K4SrU3O12 (Im-3m): calculated and measured properties

### Volume
| source | value | notes |
|---|---|---|
| r²SCAN | 16.48 Å³/atom | calculated |
| PBE | 16.88 Å³/atom | calculated |
| r2SCAN+rVV10 | 16.3 Å³/atom | calculated |
| measured | 16.23 Å³/atom | diffraction |